Fe3InSi2 in #191, (30-31) slab
functional: DFT (r2SCAN)
vacuum work function: 4.36 eV

α-MnMoO4-type CrVO4
functional: r²SCAN+U
Λ50 (r2SCAN+U phonon BTE, 300 K): 63.3 nm
4-phonon to total scattering rate ratio τ_4ph⁻¹/τ_tot⁻¹ for heat-carrying modes (phonon BTE, r2SCAN+U, 300 K): 14.1 %

Cd2ZnSe2S in Imm2, (010) surface
functional: DFT (r2SCAN)
E_surf: 0.38 J/m^2

LiCaNi2Ge2 in #31, (011) slab, spin polarisation off
functional: DFT (r2SCAN)
E_surf: 0.84 J/m^2

NaCdBi in #62
functional: r²SCAN+rVV10
total magnetic moment per atom: 0.00 μB per atom

BaMgZn2 in #62
functional: linear response in r²SCAN
electron-phonon coupling constant λ: 0.52

Ca10Sb4O3 in #139
functional: r²SCAN+rVV10
formation energy from the elements: -1.86 eV/atom

spinel Na2WO4
functional: r²SCANh
remark: without LO-TO splitting
maximum zone-center phonon frequency (no LO-TO splitting): 959 cm^-1
experiment: highest zone-centre phonon 925 cm⁻¹ (cubic spinel, powder, 300 K, Raman spectroscopy)

Co5Ga6 in #71, (001) slab
functional: DFT (r2SCAN)
E_surf: 1.47 J/m^2

Mg3TaIr4 in #123
functional: DFT (r2SCAN)
formation energy from the elements: -0.62 eV/atom

Zr3VFe8 in #160
functional: DFT (r2SCAN)
highest magnetic moment on any atom: 2.51 Bohr magnetons
μ0M: 0.89 T
absolute spin polarisation at the Fermi level: 25 %
energy gain of the FM state over the most stable alternative spin configuration: -50 meV per magnetic atom

Sc5Al2O2 in Imma
functional: r²SCAN with the coupling to phonons
linear specific heat coefficient γel (r2SCAN, incl. any SOC correction): 16.39 mJ/(mol K²)

chalcopyrite CuGaTe2 in #122, temperature: 600, carriers: electrons, doping: 19
functional: DFT (r2SCAN)
effective polar optical phonon energy: 25 meV
longitudinal elastic modulus (AMSET input): 92 GPa

Li2Cu5Zn5 in C2/m
functional: DFT (r2SCAN)
phonon contribution to the resistivity at room temperature along the best-conducting axis: 5.09 micro-ohm cm

β′-MoO3
functional: G0W0@r²SCAN, before the exciton
calculated G0W0 band gap without excitonic effects: 3.08 eV

NdGaTe2 in #166
functional: hybrid DFT (HSE06)
remark: 4f levels left out
calculated band-gap energy: 0.22 eV